Within mBJ, Cd3MgSeTe3 (Cm, no. 8) is found to have a hole effective mass (harmonic mean over directions) of 0.470 m₀. AgLiS (Cmme, no. 67) was studied in DFT-PBEsol, where its hole effective mass (harmonic mean over directions) equals 0.460 m₀, its polycrystalline shear modulus in the Voigt-Reuss-Hill approximation equals 12.66 GPa, its E_Hill equals 34.58 GPa, its Voigt-Reuss-Hill Poisson ratio ν_VRH equals 0.366 and its speed of sound (longitudinal, polycrystalline) equals 3.690 km/s. Al3Cu2Tb (P6/mmm, no. 191) was studied in DFT-HSE06, where its volume per atom equals 16.7 Å^3/atom. Within DFT-PBEsol, ZnSn4SeTe4 (I4mm) is found to have a volume per atom of 28.5 Å^3/atom. As measured, InP (P63mc) has a band gap of 1.42 eV (nanostructure, 300 K, photoluminescence). Within DFT (LDA), WZ InP is found to have a calculated bandgap of 0.63 eV. AlLaPdZn2 (Imm2, no. 44) was studied in DFT-HSE06, where its volume per atom equals 20.1 Å^3/atom. Within DFT-r2SCAN, Nb5VAl2 (I4/mmm) is found to have a N(E) within ~0.4 eV of EF of 0.699 states/eV per atom, a frequency of the highest optical mode at Γ in the computed cell of 321.3 cm-1 and an excess enthalpy over a mechanical mixture of P4/mmm V3Al and P4/mmm Nb3Al of 29.23 meV atom⁻¹. AlCsSe3 (Cc, no. 9) was studied in B3LYP, where its volume per atom equals 37.9 Å^3/atom.